First-principles data

When GaP in R-3m (biaxially strained by +2% in the (11-20) plane) is calculated with GFN1-xTB (tight binding), the volume is 24 Å³ per atom. As measured, unstrained GaP (F-43m) has a volume of 20.24 Å³/atom (diffraction).